DFT results

AsNS2F6 in C2/m, pressurized to 1.5 GPa
functional: optB88-vdW
mean atomic volume: 14.4 A^3/atom

Au4Sn3 in I4/mmm
functional: r²SCAN+SOC
mean atomic volume: 22.2 A^3/atom

zirconium ruthenium silicide (Zr2RuSi2) in Immm, uniaxial [001] strain of -0.5%
functional: r²SCAN+SOC
mean atomic volume: 16.7 A^3/atom

yttrium aluminum oxide (YAl3O6) in R3, uniaxial [0001] strain of +2.25%
functional: HSE06
mean atomic volume: 9.7 A^3/atom

Ba2Mg2As2O in I4/mmm
functional: r²SCAN
mean atomic volume: 23.6 A^3/atom

ZrIrAl in P63/mmc
functional: PET-OMat-S (machine-learned potential)
mean atomic volume: 17.5 A^3/atom

GaSbO4 in P21/c
functional: r²SCAN
mean atomic volume: 10.8 A^3/atom

cadmium aluminum fluoride (CdAlF6) in R-3
functional: PBEsol
mean atomic volume: 12.8 A^3/atom

Cd3Zn3S2Te4 in P3m1
functional: HISS
mean atomic volume: 28.4 A^3/atom

lithium silver chloride (Li3AgCl4) in R3m
functional: SevenNet-l3i5 (machine-learned potential)
mean atomic volume: 22.7 A^3/atom

magnesium oxide in Fm-3m
functional: HSE06
mean atomic volume: 9.3 A^3/atom
measured: volume 9.34 Å³/atom (296 K, diffraction)

ordered NiSn1.25Ge0.75 in P-43m, uniaxial [001] strain of +2.4%
functional: rMS-RPBEl
mean atomic volume: 18.6 A^3/atom

TiTaNbMo3 intermetallic in Cmm2
functional: HSE06
mean atomic volume: 16.2 A^3/atom

ZrAgGa2 intermetallic in P4/mmm, pressurized to 6 GPa
functional: PBEsol
mean atomic volume: 16.3 A^3/atom

TiNi4Cu intermetallic in F-43m
functional: SevenNet-0 (machine-learned potential)
mean atomic volume: 11.9 A^3/atom

ZnAl2O4 spinel in Fd-3m, -1.5% biaxial strain in the (001) plane
functional: PBEsol
mean atomic volume: 9.3 A^3/atom
measured: unstrained ZnAl2O4 (Fd-3m): volume 9.44 Å³/atom (diffraction)

tetragonal diplatinum silicide
functional: HSE06
mean atomic volume: 15.3 A^3/atom
measured: volume 15.49 Å³/atom (diffraction)

Pt2Mo-type VNi2 in Immm
functional: r²SCAN+rVV10
mean atomic volume: 11.0 A^3/atom
measured: volume 11.57 Å³/atom (diffraction)

silver gold selenide (Ag3AuSe2) in R32
functional: HSE06
mean atomic volume: 22.6 A^3/atom
measured: Ag3AuSe2 (I4132): volume 20.52 Å³/atom (diffraction)

aluminum vanadate in Cmcm
functional: LDA
mean atomic volume: 10.5 A^3/atom

Ga3Al2As4Sb in Imm2
functional: GFN1-xTB (tight binding)
mean atomic volume: 23.9 A^3/atom

Ca4Sn2SeS7 in Pm
functional: SevenNet-0 (machine-learned potential)
mean atomic volume: 23.7 A^3/atom

cinnabar-type cadmium telluride in P3121, uniaxial [1-100] strain of +1%
functional: LDA
mean atomic volume: 29.3 A^3/atom
measured: unstrained CdTe (F-43m): volume 34.01 Å³/atom (diffraction)

BiPSe2I2 in Pm
functional: PBEsol+D3
mean atomic volume: 30.1 A^3/atom